Formula  Symmetry  System  lab value  Theory  Remark  Result
monoclinic LiSr2LaBe2(CO3)6  C2  -  -  r2SCAN meta-GGA  -  V/N 11.4 Å3/atom
trigonal Mn2PtO6  P-31m  -  -  r²SCAN+U+rVV10  -  maximum local magnetic moment 2.71 μ_B; volume magnetization μ_0M 0.00 T; energy advantage of parallel spin alignment over the best alternative arrangement -15 meV per magnetic atom
tetragonal Ca3Ti3Cu4  P4/mmm  -  -  r2SCAN meta-GGA  -  formation energy from the elements 0.05 eV/atom
cubic Na2TcPb  F-43m  -  -  r2SCAN meta-GGA  -  formation energy from the elements 0.45 eV/atom
Ta2O2N  P21/m  no spin  -  r2SCAN meta-GGA  -  theoretical density 11.53 g cm⁻³; cohesive energy (E_coh) 7.40 eV/atom; density of states at the Fermi level 0.023 per eV per atom
Ba3H4  P63/mcm  -  -  derived from the RPA on the volume (on r²SCAN's orbitals)  -  RPA mass density 4.36 g cm⁻³
monoclinic Be7Mn2O11  P21  -  -  HSE06 hybrid DFT  -  computed E_g^dir 2.39 eV; theoretical density 3.73 g cm⁻³; formation energy with respect to competing phases 111 meV/atom
cubic AcAuSn  F-43m  -  -  r2SCAN meta-GGA  -  V/N 30.7 Å3/atom
rhombohedral Ti2Ni9Si (02-21)  R-3m  NM calculation  -  r2SCAN meta-GGA  -  surface energy per unit area 2.37 J m⁻²
MnAu  P4/mmm  -  -  r2SCAN meta-GGA  -  theoretical density 12.72 g cm⁻³; cohesive energy (E_coh) 3.67 eV/atom; density of states at the Fermi level 0.342 per eV per atom
cubic Nb3Cr  Pm-3n  -  -  r2SCAN meta-GGA  -  V/N 17.2 Å3/atom
orthorhombic CoBr2  Pnma  -  CoBr2 (P-3m1): band gap = 3.0 eV (film, 1 layer, scanning tunnelling spectroscopy)  HSE06 hybrid DFT  -  computed E_gap 3.44 eV
hexagonal RbB4CN3  P-6m2  -  -  r²SCAN+rVV10  -  formation energy from the elements -1.00 eV/atom
Sc2Mn5  P1  -  -  r2SCAN meta-GGA  -  formation energy from the elements -0.10 eV/atom
Y6Fe3Ni  Amm2  -  -  r2SCAN meta-GGA  -  modulus of elasticity in shear 19 GPa; E 52 GPa
monoclinic GaSi2Sb  Cc  -  -  r²SCAN+rVV10  -  net magnetization 0.00 Bohr magnetons per atom
rhombohedral NiMnCr2O6  R3  -  -  r²SCAN+U  -  formation energy from the elements -1.99 eV/atom
orthorhombic Fe2Mo2O9  Cmc21  -  -  r²SCAN+U  -  bulk modulus K 31 GPa
half-Heusler VCoSb  -  -  saturation moment per atom = 0.06 μB (C1_b half-Heusler)  r2SCAN meta-GGA  -  net magnetization 0.33 Bohr magnetons per atom
tetragonal MnCoAl2  P4/mmm  -  -  r2SCAN meta-GGA  -  maximum local magnetic moment 2.89 μ_B; volume magnetization μ_0M 0.60 T; magnitude of the spin polarization at the Fermi level 10 %; energy advantage of parallel spin alignment over the best alternative arrangement 58 meV per magnetic atom
tetragonal Pt3Si (211)  I4/mcm  -  -  r2SCAN meta-GGA  -  electron work function 5.33 eV
rhombohedral B3AsO6  R3  -  -  the RPA on formation and cohesion (on r²SCAN's orbitals)  from grey As  energy of formation from the elements within the RPA -2.26 eV/atom
monoclinic FePd3Ge4  Pm  -  -  GGA-PBEsol  -  modulus of elasticity in shear 60 GPa; E 158 GPa
V(AsO4)F  P212121  -  -  r²SCAN+U+rVV10  -  V/N 13.4 Å3/atom
tetragonal Fe4CoBe20Al5  I-4  -  -  GGA-PBEsol  the magnetic order is undecided  maximum local magnetic moment 0.56 μ_B; volume magnetization μ_0M 0.11 T; magnitude of the spin polarization at the Fermi level 47 %; energy advantage of parallel spin alignment over the best alternative arrangement 2 meV per magnetic atom
Co3Si5  C2/m  (111) surface, no spin  -  r2SCAN meta-GGA  -  surface energy per unit area 1.59 J m⁻²
Ba2BiCoO5  Pna21  -  -  r²SCAN+U  -  theoretical density 6.66 g cm⁻³; formation energy with respect to competing phases 15 meV/atom
trigonal K3Mg3Mn2Zn7P9  P3m1  -  -  r2SCAN meta-GGA  -  formation energy from the elements -0.56 eV/atom
orthorhombic RbTlI2Br2  Pnma  -  -  HSE06 hybrid DFT  -  net magnetization 0.00 Bohr magnetons per atom
orthorhombic GdIrO3  Cmcm  -  -  r2SCAN meta-GGA  -  formation energy from the elements -2.22 eV/atom
trigonal Y2ScZrO5N  P31m  -  -  r2SCAN meta-GGA  -  net magnetization 0.00 Bohr magnetons per atom
HfNb2O7  Cm  -  -  r²SCAN+rVV10  -  formation energy from the elements -3.15 eV/atom